Calculated properties

At the r2SCAN+rVV10 level, cubic AlLa3Br3 (Pm-3m) shows a volume per atom of 33.1 Å³/atom.
According to r2SCAN, cubic NiHfSb (F-43m) has a volume per atom of 18.6 Å³/atom.
At the HSE06 level, rhombohedral Mg3Cu6As4S12 (R3) shows a volume per atom of 20.2 Å³/atom.
At the r2SCAN level, tetragonal ReMo4NbSi2 (P-4m2) shows a volume per atom of 14.7 Å³/atom.
According to r2SCAN, Ni16CuSn3GePTeSe (Imm2) has a volume per atom of 13.2 Å³/atom.
At the r2SCAN+U+rVV10 level, monoclinic Cu2O (C2/m) shows a volume per atom of 12.8 Å³/atom. When Cu2O (Pn-3m) is measured, the volume is 12.97 Å³/atom (diffraction).
According to r2SCAN+rVV10, tetragonal PbS2 (I4/mcm) has a volume per atom of 23.4 Å³/atom.
According to HSE06, tetragonal K6Si2H5S4Cl (I4) has a volume per atom of 23.9 Å³/atom.